crystal & space group & case & method & volume [Å³/atom] & experimental value \\
\hline
CdMnO3 & Fd-3m, cubic & - & PBE & 11.8 & - \\
TiCl3 & R32 & - & PBE & 24.0 & TiCl3 (R-3): volume 24.04 Å³/atom (diffraction) \\
NaSbSe2 & Fdd2, orthorhombic & - & r2SCAN & 26.8 & - \\
Na4AgAuP2 & C2/m, monoclinic & - & HSEsol & 21.1 & - \\
La2ScCl9 & P63, hexagonal & - & HSE06 & 33.4 & - \\
rock-salt CsF & Fm-3m & - & r2SCAN+rVV10 & 26.4 & volume 27.11 Å³/atom (diffraction) \\
LiAu2As & C2 & - & PBE & 20.1 & - \\
KCr3SeS4 & C2/m, monoclinic & - & r2SCAN & 20.0 & - \\
Y2MgS2F4 & I4mm, tetragonal & - & r2SCAN & 17.4 & - \\
ZnAl2GeN4 & Cmc21, orthorhombic & - & r2SCAN & 10.8 & - \\
V2Mn2Fe5Al4 & Cmcm & - & r2SCAN & 12.0 & - \\
Cs2KYBr6 & Fm-3m, cubic & - & r2SCAN0 & 40.6 & - \\
K3U4O13 & Cmcm & - & r2SCAN+U & 15.2 & - \\
ThTa2N4 & Pmm2, orthorhombic & - & r2SCAN & 13.7 & - \\
ZrCl3 & Pnna & - & r2SCAN+rVV10 & 24.0 & ZrCl3 (C2/m): volume 40.84 Å³/atom (diffraction) \\
Zr2CN & R-3m & - & r2SCAN & 12.6 & - \\
Si3B4O12 & R3, rhombohedral & - & PBE & 27.2 & - \\
Ti2RuOs4Ge3 & R-3m, rhombohedral & - & r2SCAN & 14.0 & - \\
Tm2Te4O11 & C2/c, monoclinic & - & r2SCAN+rVV10 & 13.8 & volume 14.14 Å³/atom (diffraction) \\
bcc Ba & - & - & r2SCAN & 65.0 & volume 62.50 Å³/atom (5 K, diffraction) \\
B3O4F & Cmc21, orthorhombic & spin polarization neglected & r2SCAN+rVV10 & 11.7 & - \\
LaIrTe & P213, cubic & - & PBE & 26.7 & - \\
YHfAs & I4/mmm, tetragonal & - & r2SCAN & 21.9 & - \\
YbBO3 & R-3c, rhombohedral & - & r2SCAN & 11.4 & YbBO3 (P63/mcm): volume 10.53 Å³/atom (diffraction) \\